Calculated properties

With r2SCAN, we obtain for NiPS3 (C2/m) a largest local moment of 1.40 μ_B, a saturation magnetization of 0.00 T and an E(lowest non-FM order) − E(FM) of -54 meV per magnetic atom. As measured, it has an ordered moment of 1.05 μB (for Ni, by neutron diffraction).

With r2SCAN, we obtain for TlFe(SO₄)₂ (R3̄) a volume of 14.0 Å³ per atom.

With r2SCAN, we obtain for Mn4Au (I4/mmm) a volume of 15.4 Å³ per atom.

With HSEsol, we obtain for BGGSe (P3) (treated as non-magnetic) a heat of formation of -0.96 eV atom⁻¹.